Calculated properties

With HSE06@PBE, we obtain for orthorhombic MgZnSn4O10 (space group Amm2, no. 38) (+2% isotropic strain within the (001) plane) a calculated lowest direct bandgap of 3.205 eV.
Calculations on monoclinic Hf2TiS3Se3 (space group Cm, no. 8) with HSE06 hybrid DFT yield a calculated lowest direct bandgap of 1.064 eV.
Calculations on trigonal Au2BiGaO4 (space group P-3m1, no. 164) with HSE06 hybrid DFT yield a calculated lowest direct bandgap of 1.932 eV.
Calculations on tetragonal SnSi4C5 (space group I-4, no. 82) with HSE06@PBE yield a calculated lowest direct bandgap of 3.008 eV.
Measurements on ZrO2 (monoclinic, P21/c) find a smallest direct gap of 5.3 eV (electron energy loss spectroscopy). Calculations on c-zirconium dioxide with DFT (PBE) yield a calculated lowest direct bandgap of 3.778 eV.
Calculations on an ultrathin sheet of Sb2SeS2 with DFT (PBE) yield a calculated lowest direct bandgap of 1.864 eV.
Calculations on an ultrathin sheet of WMoS2Te2 (under an in-plane biaxial strain of +4.8%) with r2SCAN meta-GGA yield a calculated lowest direct bandgap of 0.868 eV.
Calculations on trigonal W2Se3Te (space group P3m1, no. 156) (uniaxial strain ∥ [11-20]: -3%) with GW (G0W0@PBE) yield a calculated lowest direct bandgap of 1.703 eV.
In experiments on Al0.8Ga0.2Sb (alloy, F-43m), the band gap is 1.49 eV (300 K, cast ingot, p-type 8.6e17 to 2.8e18 cm-3, optical). Calculations on monoclinic GaAl4Sb5 (space group Cm, no. 8) (+2.4% isotropic strain within the (100) plane) with PBE0@PBE yield a calculated lowest direct bandgap of 1.630 eV.
Experimentally, unstrained MgO (Fm-3m) has a band gap of 7.8 eV. With HSE06 hybrid DFT, we obtain for wurtzite magnesium oxide (space group P63mc, no. 186) (-3% isotropic strain within the (11-20) plane) a calculated lowest direct bandgap of 5.077 eV.
With r2SCAN meta-GGA, we obtain for trigonal MgCdZn2O4 (space group P3m1, no. 156) (+0.75% isotropic strain within the (0001) plane) a calculated lowest direct bandgap of 0.361 eV.
Calculations on an ultrathin sheet of SnGeBi4Se8 with SCAN (remark: doubtful: the gap is so narrow that the bands may be crossed or inverted) yield a calculated lowest direct bandgap of 0.348 eV.
Calculations on trigonal HfGeSi2O8 (space group P3, no. 143) with r2SCAN meta-GGA yield a calculated lowest direct bandgap of 5.260 eV.
Calculations on InAl2As2Sb (space group P3m1) with HSEsol yield a calculated lowest direct bandgap of 1.018 eV.
Calculations on monoclinic In2GeHfO7 (space group Cm, no. 8) with r2SCAN meta-GGA yield a calculated lowest direct bandgap of 2.976 eV.
Calculations on anti-K2NiF4-type Ba4As2O with DFT (PBEsol) yield a calculated lowest direct bandgap of 0.541 eV.
Experiment gives CdCl2 (R-3m) a band gap of 6.4 eV (single crystal, near-normal-incidence reflectance). With HSE06 hybrid DFT, we obtain for CdCl2 (space group P63mc) a calculated lowest direct bandgap of 4.957 eV.
Calculations on CdZn2S3 (space group P3m1) with GLLB-SC yield a calculated lowest direct bandgap of 2.969 eV.
Calculations on triclinic Zr2N2O (space group P1, no. 1) (-4.5% [001] uniaxial strain, lateral dimensions fixed) with HSE06@PBE yield a calculated lowest direct bandgap of 3.198 eV.
With HSE06@PBE, we obtain for monoclinic HZO (space group P21/c, no. 14) (+3% isotropic strain within the (001) plane) a calculated lowest direct bandgap of 5.460 eV.
In the lab, MgCl2 (R-3m) shows a band gap of 9.2 eV. Calculations on orthorhombic magnesium chloride (space group Cmcm, no. 63) with GW (G0W0@PBE) yield a calculated lowest direct bandgap of 6.775 eV.
As measured, InP (P63mc) has a band gap of 1.42 eV (nanostructure, 300 K, photoluminescence). With WC, we obtain for WZ indium phosphide (+2% isotropic strain within the (0001) plane) a calculated lowest direct bandgap of 0.412 eV.
Calculations on sinoite (disilicon dinitride oxide) (+2% [100] uniaxial strain, lateral dimensions fixed) with HSE06@PBE yield a calculated lowest direct bandgap of 6.161 eV.
With HSE06@PBE, we obtain for tetragonal HgClI (space group P-4m2, no. 115) (sheared by +1.5% between the [100] and [001] axes) a calculated lowest direct bandgap of 1.647 eV.
With DFT-LDA, we obtain for rhombohedral ScInO3 (space group R3c, no. 161) (using the InGaO3 cell parameters) a calculated lowest direct bandgap of 3.326 eV.
Calculations on tetragonal HfPbSi2O8 (space group I-4m2, no. 119) with DFT (PBE) yield a calculated lowest direct bandgap of 1.481 eV.
With HSE03, we obtain for an ultrathin sheet of Mg2SnBr6 (under an in-plane biaxial strain of -1.6%) a calculated lowest direct bandgap of 3.821 eV.
Measurements on unstrained FeSi (cubic FeSi (B20), P213) find a smallest direct gap of 0.07 eV (single crystal, 7 K, spectroscopic ellipsometry). With DFT (PBE), we obtain for naquite (iron monosilicide) (uniaxial strain ∥ [111]: -0.8%) a calculated lowest direct bandgap of 0.170 eV.
With PBE0@PBE, we obtain for trigonal Hf4S7Se (space group P3m1, no. 156) a calculated lowest direct bandgap of 2.997 eV.
In the lab, unstrained SnO2 (rutile, P42/mnm) shows a band gap of 3.7 eV (0 K). Calculations on pyrite-type tin dioxide (space group Pa-3, no. 205) (-2% isotropic strain within the (111) plane) with PBE0@PBE yield a calculated lowest direct bandgap of 2.992 eV.
Calculations on trigonal AlGaN2 (space group P3m1, no. 156) with HSEsol yield a calculated lowest direct bandgap of 4.140 eV.
With r2SCAN meta-GGA, we obtain for monoclinic Na2H3CO4F (space group P21/m, no. 11) (-1% isotropic strain within the (010) plane) a calculated lowest direct bandgap of 6.023 eV.